PBEsol gives triclinic AlGaO3 (P-1, #2) a lattice constant a of 3.000 Å, a lattice constant b of 5.718 Å and a lattice constant c of 6.237 Å. PBEsol gives D022 NbAl3 (I4/mmm) a lattice constant a of 3.824 Å and a lattice constant c of 8.566 Å. As measured, it has a = 3.845, c = 8.601 Å (diffraction).